First-principles data

| Formula | Symmetry | Functional | Cell volume per atom [Å³/atom] | lab value |
|---|---|---|---|---|
| PtAl2 | I4/mmm | r²SCAN | 15.0 | PtAl2 (Fm-3m): volume = 17.20 Å³/atom (diffraction) |
| hafnium(IV) oxide | #60 | PBEsol | 12.2 | HfO2 (P21/c): volume = 11.53 Å³/atom (diffraction) |
| LiCuS | P42/mmc | r²SCAN | 14.3 | - |
| MoNTi | #31 | PET-OMAD-S (machine-learned potential) | 11.7 | - |